crystal; symmetry; functional; mean atomic volume [Å³ per atom]; measured
Zr3Nb; Cmcm, orthorhombic; r2SCAN; 22.0; -
MgAg5In2; I4/mmm, tetragonal; r2SCAN; 18.6; -
Rb2MgIBr3; Immm, orthorhombic; r2SCAN+rVV10; 36.6; -
Rb3MgNp3S8; C2/m, monoclinic; r2SCAN+rVV10; 28.6; -
SrAu9Bi2; R-3m; r2SCAN; 21.5; -
CrMo2Te4Se2; R3m, rhombohedral; r2SCAN+rVV10; 23.6; -
La6CoIn2Ga; R-3, rhombohedral; r2SCAN; 29.3; -
CsLiAgCl3; Cmcm, orthorhombic; r2SCAN+rVV10; 25.9; -
CaYAuS3; Cmcm, orthorhombic; r2SCAN; 21.8; -
ZrCoGa2; I4mm, tetragonal; r2SCAN; 15.1; -
Mg4SnS6; Cc, monoclinic; r2SCAN; 23.2; -
Pd3Te4; R-3m, rhombohedral; r2SCAN+rVV10; 23.3; -
LaPtAs; P63/mmc, hexagonal; r2SCAN; 22.6; -
CsCaNpCl6; P-31c, trigonal; r2SCAN+U; 38.1; -
Sr4Te3I2; C2/m, monoclinic; r2SCAN+rVV10; 41.2; -
iron arsenic sulfide (FeAsS); Pmn21, orthorhombic; r2SCAN; 14.7; FeAsS (P-1): volume = 14.54 Å³/atom (diffraction)
TiCu4Zn; Pmmm, orthorhombic; r2SCAN; 12.6; -
NaCuZrSe2S; Cmcm, orthorhombic; r2SCAN; 21.1; -
La2TaNbN5; Cmc21; r2SCAN; 14.0; -
V6CrRu; Pm-3, cubic; r2SCAN; 13.2; -
V2CrNi9; P4/mmm; r2SCAN; 11.0; -
YHfRh; Pnma, orthorhombic; r2SCAN; 22.1; -
ScHf2InN; P4/mmm, tetragonal; r2SCAN; 17.6; -
BaRh3Si2; Imma, orthorhombic; r2SCAN; 17.1; -